compound  space group  case  method  result  observed
tetragonal ordered BaHf0.5Zr0.5O3  P4/mmm  -  DFT-PBEsol  lattice constant a 4.172 Å; lattice constant c 8.347 Å; density 7.319 g/cm³; mean distance to the nearest neighbour 2.254 Å; shortest distance from Hf to its first shell of neighbours 2.072 Å; longest distance from Hf to its first shell of neighbours 2.086 Å  -
monoclinic Co-Fe compound CoFe  P21/m  -  DFT-PBEsol  lattice constant a 2.427 Å; lattice constant b 3.946 Å; lattice constant c 4.624 Å; density 8.751 g/cm³; mean distance to the nearest neighbour 2.392 Å; β of the conventional cell 100.4 °  CoFe (wairauite, Pm-3m): density 8.2 g/cm³
tetragonal Sr2FeVO6 (strontium iron vanadium oxide)  P4/mmm  16 GPa  DFT-PBEsol  lattice constant a 3.727 Å; lattice constant c 7.358 Å; density 6.141 g/cm³; mean distance to the nearest neighbour 1.991 Å; shortest distance from O to its first shell of neighbours 1.817 Å; longest distance from O to its first shell of neighbours 1.864 Å  -
ScCu2AlO4  C2/m  -  DFT-PBEsol  lattice constant a 11.41 Å; lattice constant b 3.025 Å; lattice constant c 5.293 Å; density 4.836 g/cm³; mean distance to the nearest neighbour 1.873 Å; β of the conventional cell 98.69 °  -
monoclinic MgZn2O3 (magnesium zinc oxide)  Cm  (001)-plane biaxial strain: +1.5%  DFT (LDA)  lattice constant a 11.80 Å; lattice constant b 3.266 Å; lattice constant c 7.432 Å; density 4.872 g/cm³; mean distance to the nearest neighbour 1.952 Å; shortest distance from Mg to its first shell of neighbours 1.950 Å  -
orthorhombic ordered Zr0.5Ti0.5Si2  F222  -  DFT-PBE  lattice constant a 4.966 Å; lattice constant b 8.493 Å; lattice constant c 8.810 Å; density 4.494 g/cm³; mean distance to the nearest neighbour 2.609 Å  -
tetragonal Co2Pd3Si10 (cobalt palladium silicide)  I4/mmm  (001)-plane biaxial strain: +1.6%  DFT-PBEsol  lattice constant a 3.881 Å; lattice constant c 28.76 Å; density 5.504 g/cm³; mean distance to the nearest neighbour 2.384 Å; shortest distance from Co to its first shell of neighbours 2.302 Å; longest distance from Co to its first shell of neighbours 2.352 Å  -
tetragonal Mn-Co-Pd-Ni compound MnCoPd3Ni3  P-4m2  -  DFT-PBEsol  lattice constant a 3.654 Å; lattice constant c 7.426 Å; density 10.20 g/cm³; mean distance to the nearest neighbour 2.577 Å; shortest distance from Ni to its first shell of neighbours 2.571 Å; longest distance from Ni to its first shell of neighbours 2.621 Å  -
monoclinic HfSiO4  P21  (001)-plane biaxial strain: -1%  DFT-PBEsol  lattice constant a 7.844 Å; lattice constant b 7.871 Å; lattice constant c 7.921 Å; density 3.675 g/cm³; mean distance to the nearest neighbour 1.723 Å; shortest distance from Hf to its first shell of neighbours 1.918 Å  unstrained HfSiO4 (tetragonal, I41/amd): density 7 g/cm³ (298 K)
tetragonal Sc-Cr-Bi compound Sc10CrBi5  I422  -  DFT-PBE  lattice constant a 11.43 Å; lattice constant c 5.895 Å  -
hexagonal WMo2ReS8 (tungsten molybdenum rhenium sulfide)  P-6m2  -  PBE+D3(BJ)  lattice constant a 3.147 Å; lattice constant c 24.00 Å; density 6.602 g/cm³; mean distance to the nearest neighbour 2.400 Å  -
monoclinic BiSbSe3  Cc  -  DFT-PBE  lattice constant a 10.88 Å; lattice constant b 7.963 Å; lattice constant c 7.314 Å; density 6.184 g/cm³; mean distance to the nearest neighbour 2.718 Å; β of the conventional cell 105.7 °  -
hexagonal BaVSe3  -  (0001)-plane biaxial strain: +1.5%  DFT-PBE  lattice constant a 7.121 Å; lattice constant c 5.953 Å; density 5.401 g/cm³; mean distance to the nearest neighbour 2.732 Å; shortest distance from Ba to its first shell of neighbours 3.561 Å; longest distance from Ba to its first shell of neighbours 3.627 Å  unstrained BaVSe3 (P63/mmc): a = 6.999, c = 5.862 Å (diffraction)
hexagonal Ni4Bi3Sb (nickel bismuth antimonide)  P-6m2  -  DFT-PBEsol  lattice constant a 4.051 Å; lattice constant c 10.34 Å; density 11.11 g/cm³; mean distance to the nearest neighbour 2.606 Å; shortest distance from Sb to its first shell of neighbours 2.643 Å; longest distance from Sb to its first shell of neighbours 2.643 Å  -
trigonal PbSnCS  P3m1  -  rev-vdW-DF2  lattice constant a 3.673 Å; lattice constant c 8.141 Å; density 6.461 g/cm³; mean distance to the nearest neighbour 2.425 Å  -
monoclinic Mo3ReS5Se3  Pm  +1% axial strain in the [010] direction  PBE+D3(BJ)  lattice constant a 5.510 Å; lattice constant b 3.222 Å; lattice constant c 12.29 Å; density 6.630 g/cm³; mean distance to the nearest neighbour 2.422 Å; shortest distance from Re to its first shell of neighbours 2.364 Å  -
ordered In0.75Ga0.25Se0.75S0.25  -  atomically thin sheet  DFT-PBEsol  lattice constant a 3.891 Å; lattice constant b 6.738 Å; mean distance to the nearest neighbour 2.520 Å; height between the outermost atoms 5.236 Å; shortest distance from Se to its first shell of neighbours 2.496 Å; longest distance from Se to its first shell of neighbours 2.674 Å  -
trigonal Fe-Ni compound Fe2Ni  P-3m1  -  DFT-PBE  lattice constant a 4.028 Å; lattice constant c 2.461 Å; density 8.180 g/cm³; mean distance to the nearest neighbour 2.453 Å; shortest distance from Ni to its first shell of neighbours 2.461 Å; longest distance from Ni to its first shell of neighbours 2.476 Å  -
Cd5STe4  R3m  -  DFT-PBEsol  lattice constant a 4.499 Å; lattice constant c 55.14 Å; density 5.694 g/cm³; mean distance to the nearest neighbour 2.723 Å  -
rhombohedral Ti5C2N3  R-3m  -  DFT-PBEsol  lattice constant a 2.998 Å; lattice constant c 36.76 Å; density 5.315 g/cm³; mean distance to the nearest neighbour 2.113 Å  -
orthorhombic VSnSb (vanadium tin antimonide)  Fddd  -  DFT-PBE  lattice constant a 5.382 Å; lattice constant b 9.499 Å; lattice constant c 19.05 Å  -
tetragonal YInN2 (yttrium indium nitride)  P4/nmm  -1.6% axial strain in the [110] direction  DFT-PBE  lattice constant a 3.421 Å; lattice constant c 9.470 Å; density 6.947 g/cm³; mean distance to the nearest neighbour 2.320 Å; shortest distance from In to its first shell of neighbours 2.259 Å; longest distance from In to its first shell of neighbours 2.442 Å  -
ScGe2SbTe5  P3m1  -2% biaxial strain in the (0001) plane  rev-vdW-DF2  lattice constant a 4.131 Å; lattice constant c 17.32 Å; density 6.162 g/cm³; mean distance to the nearest neighbour 2.909 Å; shortest distance from Sb to its first shell of neighbours 2.955 Å; longest distance from Sb to its first shell of neighbours 3.264 Å  -
orthorhombic PdNiGe2 (palladium nickel germanide)  Pmn21  (010)-plane biaxial strain: -0.8%  DFT-PBE  lattice constant a 3.525 Å; lattice constant b 5.679 Å; lattice constant c 6.044 Å; density 8.519 g/cm³; mean distance to the nearest neighbour 2.433 Å; shortest distance from Ge to its first shell of neighbours 2.428 Å  -